[HSEsol] CdTe: formation energy = -0.54 eV per atom [experiment: formation enthalpy -92.5 kJ/mol, or -0.479 eV/atom (single crystal, 298 K)]
[HSE] CsP2N3F2 [#31]: computed band gap = 5.03 eV
[r2SCAN0] ZrLi2F6 [#162]: volume = 10.8 Å³ per atom [experiment: volume 11.12 Å³/atom (diffraction)]
[r2SCAN+rVV10] BiMgBa2N [#123]: volume = 28.4 Å³ per atom